First-principles data

| formula | space group | system | measured | functional | remark | result |
|---|---|---|---|---|---|---|
| Zr3Ti4N7 | C2/m | +1.6% uniaxial strain along [001] | - | PBE | - | computed bandgap 0.00 eV |
| GaIn2N3 | P3m1 | on the lattice of GaSc2N3 | - | r2SCAN+rVV10 | - | computed minimum direct band gap 0.614 eV |
| D023 HfAl3 | - | - | - | r2SCAN | - | average volume per atom 16.8 Å³/atom |
| Pb2BiTaO6 | Pmna | - | - | PBEsol | - | density 9.944 g/cm3; average distance from each atom to its closest neighbor 2.151 Å; lattice constant a 5.871 Å; b-axis length 8.701 Å; c lattice constant 5.886 Å; mean bond length between the Pb site and its 6 nearest neighbours 2.631 Å |
| VSeTe | P-6m2 | -3.6% biaxial strain in the (0001) plane | - | rev-vdW-DF2 | - | density of states N(E) averaged over approximately EF ± 0.2 eV 0.707 states/eV per atom; spin polarization near the Fermi level -24.92 %; largest single-site spin moment (m_max) 0.767 μB; elastic strain energy 19.63 meV atom⁻¹; average in-plane normal stress (+ tensile, − compressive) -4.182 GPa |
| BiCuSeO | P4/nmm | at 10 GPa | - | PET-OMat-S (machine-learned potential) | - | wavenumber of the lowest-lying optical phonon at the Brillouin zone centre (negative if imaginary) 66.57 cm⁻¹ |
| Cs2MoTlF6 | Fm-3m | - | volume 20.72 Å³/atom (diffraction) | MACE-MPA-0 (machine-learned potential) | - | average volume per atom 22.7 Å³/atom |
| In3PAsSb | P3m1 | +3% shear strain between [1-100] and [0001] | - | MACE-MPA-0 (machine-learned potential) | - | elastic strain energy 1.368 meV atom⁻¹; σ_shear 0.473 GPa |
| Ge2SiC | Cm | - | - | PBEsol | - | ΔEf 0.34 eV atom⁻¹ |
| RuNi | P4/mmm | - | - | revPBE | - | average volume per atom 12.6 Å³/atom |
| Ga2O3 | R-3 | +1.2% uniaxial strain along [0001] | unstrained Ga2O3 (β, C2/m): smallest direct gap 4.9 eV (ARPES) | PBE0@PBE | - | computed minimum direct band gap 5.323 eV |
| Fe2S3 | R-3c | +3% uniaxial strain along [0001] | - | WC | doubtful | density of states N(E) averaged over approximately EF ± 0.2 eV 0.483 states/eV per atom |
| GeBi2Te4 | I-4m2 | - | GeBi2Te4 (hexagonal, R-3m): density 7.54 g/cm³ (experimental density) | PBE | - | lattice constant a 6.238 Å; c lattice constant 12.28 Å; density 6.957 g/cm3; average distance from each atom to its closest neighbor 3.060 Å |
| GeTaCSn | P3m1 | at 6 GPa | - | PBEsol | - | lattice constant a 3.309 Å; c lattice constant 22.66 Å; density 8.910 g/cm3; average distance from each atom to its closest neighbor 2.261 Å; d_min(Ge–first shell) 2.594 Å; longest Ge bond length in the first coordination shell 3.309 Å |
| ordered Mg0.75Zn0.25O | P-43m | -1.5% biaxial strain in the (001) plane, other dimensions held | - | HSE06@PBE | - | computed minimum direct band gap 4.445 eV |
| ordered AlP0.5As0.5 | P-4m2 | +2% uniaxial strain along [110] | - | GW (G0W0@PBEsol) | - | computed bandgap 1.97 eV |